orthorhombic ordered In0.25Ga0.75Sb0.25As0.75 (Amm2) by DFT (r2SCAN) → volume 26 Å³/atom
tetragonal CdPt5Sb (P4/mmm) by HSE12 → volume 17 Å³/atom
cubic Mg2Sc6NO (Fm-3m) by AM05 (remark: doubtful: the average over energy may be far from the value at the Fermi level itself, and can even change the other way) → density of states within about 0.2 eV of the Fermi level 0.762 states/eV per atom
monoclinic Sn5SiP6 (Cm) by r2SCAN+rVV10 → volume 26 Å³/atom
orthorhombic LaBr2Cl (Cmcm) by evGW0@r2SCAN → theoretical band gap 7.0 eV
tetragonal Li2BeSiTe4 (I-4) by DFT (PBEsol) → lowest optical phonon at the zone centre (negative if imaginary) 47.04 cm⁻¹, mean electronic relative permittivity 7.210, long-wavelength refractive index (mean over directions) 2.685, birefringence (extraordinary less ordinary index) 0.082
GaB4P4Sb (I-4) by PET-OMat-S (machine-learned potential) → shear modulus (Hill average) 99.06 GPa, Young's modulus (Hill average) 233.9 GPa, elastic constant C11 238.6 GPa, elastic constant C12 53.66 GPa, elastic constant C13 71.43 GPa, elastic constant C33 228.7 GPa
Ta3TiC2 (Pm) by PET-OMAD-S (machine-learned potential) (remark: doubtful: the cell is unstable against strain in DFT) → shear modulus (Hill average) 109.5 GPa, Young's modulus (Hill average) 279.3 GPa, Poisson's ratio (Hill average) 0.276, longitudinal speed of sound in a polycrystal 5.272 km/s, transverse speed of sound in a polycrystal 2.934 km/s, elastic Debye temperature 409.8 K
monoclinic Mg2CoZn2Cu (C2/m) by vdW-DF3-opt2 → volume 14 Å³/atom
cubic ZrPtRuZn (F-43m) by PET-OMat-S (machine-learned potential) (remark: without LO-TO splitting) → highest zone-center phonon frequency 197 cm-1
triclinic NaGaGeSeS3 (P1) by DFT (r2SCAN) (remark: without LO-TO splitting) → highest zone-center phonon frequency 394 cm-1
Ir2Cu2Rh (C2/m) by PET-OMat-S (machine-learned potential) (remark: without LO-TO splitting) → highest zone-center phonon frequency 249 cm-1
Sn2Sc2Se5 (P-3m1) by rVV10 → formation energy -1.1 eV/atom
trigonal SrCoO6Br (P312) by DFT (PBEsol) → hole mass (harmonic mean over directions) 3.168 m_e, shear modulus (Hill average) 55.25 GPa, Young's modulus (Hill average) 142.2 GPa, elastic constant C11 239.8 GPa, elastic constant C12 97.62 GPa
tetragonal Pd2AuZn3 (P4/mmm), +1% isotropic strain within the (001) plane by vdW-DF3-opt1 → density of states within about 0.2 eV of the Fermi level 0.300 states/eV per atom, energy relative to the unstrained cell 0.775 meV/atom, mean in-plane stress, positive in tension 0.535 GPa
tetragonal MoCu2Al (P4mm) by MACE-MPA-0 (machine-learned potential) → shear modulus (Hill average) 50.72 GPa, Young's modulus (Hill average) 138.4 GPa, elastic constant C11 260.9 GPa, elastic constant C12 149.1 GPa, elastic constant C13 153.4 GPa, elastic constant C33 163.1 GPa
orthorhombic In4AlP4Bi (Imm2) by hybrid DFT (HSE06) → volume 27 Å³/atom
CsO (Cmce), +2.25% uniaxial strain along [010] by PET-MAD-S 1.6 (machine-learned potential) → volume 26 Å³/atom; vs lab value: unstrained CsO (Immm): volume 26.11 Å³/atom (diffraction)
tetragonal Rb5AgO2Te (P4/mmm) by DFT (PBEsol) → shear modulus (Hill average) 9.54 GPa, Young's modulus (Hill average) 24.95 GPa, elastic constant C11 39.09 GPa, elastic constant C12 8.41 GPa, elastic constant C13 13.72 GPa, elastic constant C33 47.05 GPa
cubic Na2Pt (Fm-3m) by DFT (PBEsol) → formation energy 0.2 eV/atom
tetragonal ordered Sc0.25In0.25Al0.5N (P-4m2), under an applied pressure of 5 GPa by DFT (r2SCAN) → theoretical smallest direct gap 2.638 eV
Ga2NP (P3m1), -1.2% biaxial strain in the (10-10) plane by DFT (r2SCAN) → energy relative to the unstrained cell 3.371 meV/atom, mean in-plane stress, positive in tension -2.951 GPa
Nb2Mo2CN3 (P2/m) by DFT (PBEsol) → elastic Debye temperature 743.2 K
tetragonal TaAs2 (P4/nmm) by PET-OMAD-S (machine-learned potential) → formation energy -0.3 eV/atom
orthorhombic Mg2GaAsN4 (Pmn21) by DFT (PBEsol) (remark: doubtful) → hole mass (harmonic mean over directions) 1.511 m_e
tetragonal AgGa4AlTe8 (P-42m) by HISS+SOC → volume 31 Å³/atom
rhombohedral ordered Mg0.4Cd0.4Hg0.2Te (R3m), -1.2% isotropic strain within the (0001) plane by HSEsol+SOC → theoretical band gap 1.0 eV
CrB-type YSi (Cmcm), +1.6% uniaxial strain along [100] by DFT (PBEsol) → lowest optical phonon at the zone centre (negative if imaginary) 147.0 cm⁻¹
hexagonal BaSb (P-62m) by hybrid DFT (HSE06) → theoretical band gap 0.7 eV
CrB-type ScSi (Cmcm), -3% uniaxial strain along [010] by DFT (PBEsol) → lowest optical phonon at the zone centre (negative if imaginary) 196.7 cm⁻¹
tetragonal ordered In0.5Al0.5As0.5P0.5 (P-4m2) by DFT (LDA) (remark: doubtful: it includes the strain energy of another functional's geometry) → formation energy -0.4 eV/atom
trigonal ordered Cd0.5Zn0.5Se0.25Te0.75 (P3m1) by PET-OMat-S (machine-learned potential) (remark: without LO-TO splitting) → highest zone-center phonon frequency 184 cm-1